With r2SCAN, we obtain for a neutral Ni-on-Sc antisite (13-fold site) in Ga₂NiSc₆ (P6̄2m, #189) (27-atom supercell, referenced to the pure elements) (remark: doubtful) a defect formation energy of 1.25 eV.

With PBEsol+SOC, we obtain for the (100) surface of Fe7Si (I4/mmm) (3.9 Å film) a surface energy of 2.69 J/m².

With PBEsol, we obtain for the (100) face of AgPS₄Zn (I4̄, #82) (thickness t = 11.3 Å) a calculated band gap of 2.39 eV. In the lab, bulk AgPS4Zn (Pna21) shows a band gap of 2.76 eV (powder, optical gap).

Calculations on Re substituting for Nb in 2H-NbS2 (P63/mmc) (25% Re) with HSE06+D3(BJ) yield a density of states within about 0.4 eV of the Fermi level of 0.487 states/eV per atom.

Calculations on the (010) face of CGe₄Sn (Cm, #8) (thickness t = 5.7 Å) with LDA yield a work function of 4.88 eV.

With TM, we obtain for SSc₂SeTe (Cm, #8) (remark: doubtful: it includes the strain energy of another functional's geometry) an energy of formation of -1.61 eV per atom.

With PBEsol+DMFT, we obtain for CoRh (I4₁/amd, #141) a largest lasting moment of a d shell in the paramagnet of 0.975 μB, a largest instantaneous moment of a d shell of 1.730 μB and a mass enhancement of the quasiparticles of 2.271.

With HISS, we obtain for Sb substituting for S (site 1 of 4) in Hg3Zn3S4Se2 (Pmm2) (1 in 8) (remark: doubtful: this method may have relaxed the cell to another structure than the given one) a calculated widest gap near the Fermi level of 0.394 eV and a calculated gap between filled and empty levels of 0.135 eV.

With vdW-DF-cx, we obtain for a neutral As-on-Ga antisite (site 2 of 3) in As₅Ga₃In₅Sb₃ (Cm, #8) (48-atom supercell, referenced to the pure elements) (remark: doubtful: it includes the strain energy of another functional's geometry) a defect formation energy of 1.56 eV.

With optB86b-vdW, we obtain for the (100) surface of KLiZnTe2 (C2/m) (18.0 Å film) an ionization potential of 4.28 eV.

Calculations on Re₂SeTe₃ (P1̄, #2) with r2SCAN yield a calculated widest gap near the Fermi level of 0.583 eV and a calculated gap between filled and empty levels of 0.583 eV.

With PBEsol, we obtain for a neutral U-on-Os antisite in B₂Os₃U (P6/mmm, #191) (36-atom simulation cell) (remark: doubtful) a density of states within about 0.4 eV of the Fermi level of 0.809 states/eV per atom, a net spin moment of the cell of 6.255 μB and a largest spin moment on one atom of 1.305 μB.

Calculations on the (100) face of AsSr₂ (I4/mmm, #139) (thickness t = 7.1 Å) with PBEsol yield a work function of 2.62 eV.

With MS0, we obtain for Au substituting for Ni (site 4 of 4) in Fe₂MnNi₃ (P4/mmm, #123) (doped with 16.7% gold) a density of states within about 0.4 eV of the Fermi level of 0.606 states/eV per atom, a spin polarisation near the Fermi level of -52.51 %, a net spin moment of the cell of 22.84 μB and a largest spin moment on one atom of 3.723 μB.

Calculations on PPd₄Sb₃Sr₂ (P4̄m2, #115) with r2SCAN+rVV10+SOC yield a density of states within about 0.4 eV of the Fermi level of 0.465 states/eV per atom.

With r2SCAN+D4, we obtain for Hg substituting for Na in Cl₆Fr₂NaTl (Fm3̄m, #225) (on 1 of 4 sublattice sites) a substitution energy of 3.14 eV.